{"formula": "ordered K0.25Na0.75Au2", "sg": "P3m1", "xc": "PET-MAD-S 1.6 (machine-learned potential)", "energy of formation [eV per atom]": -0.34}
{"formula": "1T-TiSe2", "sg": "P-3m1", "experiment": "volume 21.80 Å³/atom (diffraction)", "xc": "optB88-vdW", "volume [Å³ per atom]": 22.5}